* ordered InTe0.5Se0.5, 2D sheet, -1% uniaxial strain in its plane, at right angles to a shortest lattice vector: PBEsol computed smallest direct gap 1.091 eV
* MnIrAl2 in P4/mmm: r2SCAN (remark: doubtful: it includes the strain energy of another functional's geometry) E_f -0.62 eV/atom
* double perovskite GdBa2SbO6: PBE a-axis length 8.579 Å, volumetric mass density 6.835 g/cm^3, mean nearest-neighbour (NN) spacing 2.247 Å [measured: a = 8.475 Å (295 K, powder X-ray Rietveld refinement), density = 7.054 g/cm³]
* Li2O in Pn-3m: PBE computed smallest direct gap 3.192 eV
* cubic NiTi2 in Fd-3m, No. 227, at 3 GPa: PBEsol (remark: doubtful: the average over energy may be far from the value at the Fermi level itself, and can even change the other way) near-Fermi-level density of states (DOS, window half-width ≈ 0.4 eV) 1.446 states/eV per atom
* hexagonal Pt5Ba in P6/mmm, No. 191: MACE-MPA-0 (machine-learned potential) atomic volume 20.0 Å3/atom
* orthorhombic MnVZr in Imma, No. 74, +1.5% uniaxial strain along [010]: WC near-Fermi-level density of states (DOS, window half-width ≈ 0.2 eV) 0.848 states/eV per atom
* orthorhombic NbHf3O8 in Amm2, No. 38, +1.5% biaxial strain in the (001) plane: PBE distance from O to its farthest first-shell neighbor 2.101 Å, lattice strain Δd/d0 of the (001) planes -0.678 %
* tetragonal GaTiLa2O6 in P4/mmm, No. 123, at 15 GPa: HSE06 computed energy gap 0.00 eV
* trigonal ordered CdS0.75Se0.25 in P3m1, No. 156: HSE06@PBE computed energy gap 1.62 eV
* tetragonal InSc2YN4 in I4/mmm, No. 139, -2.4% uniaxial strain along [110]: r2SCAN strain energy per atom 7.615 meV atom⁻¹, longitudinal stress in uniaxial tension (+) or compression (−) -8.054 GPa
* Zn4S3Se in Pm, -0.75% uniaxial strain along [001]: mBJ computed energy gap 3.38 eV
* monoclinic In3PAsSb in Cm, No. 8, +2.25% biaxial strain in the (001) plane, other dimensions held: PBE mean nearest-neighbour (NN) spacing 2.686 Å, distance from arsenic to the closest atom in its first coordination shell 2.708 Å, distance from As to its farthest first-shell neighbor 2.738 Å
* corundum-type In2O3, +3.6% biaxial strain in the (0001) plane: PW91 strain energy per atom 29.12 meV atom⁻¹, ⟨σ∥⟩ (tension positive) 9.918 GPa
* Bi-IV, +0.5% biaxial strain in the (100) plane: PBEsol a-axis length 11.27 Å, lattice parameter b 6.697 Å, unit-cell edge length c 6.565 Å, volumetric mass density 11.20 g/cm^3, mean nearest-neighbour (NN) spacing 3.296 Å, distance from bismuth to the closest atom in its first coordination shell 3.256 Å [measured: Bi (Cmce): a = 4.53, c = 4.87 Å (film, 1 layer, 295 K, STM, on the paper's own axes); unstrained Bi (phase not stated): density = 9.8 g/cm³ (solid phase)]
* trigonal Ga3Sc2AlN6 in P3m1, No. 156: PBEsol computed energy gap 1.32 eV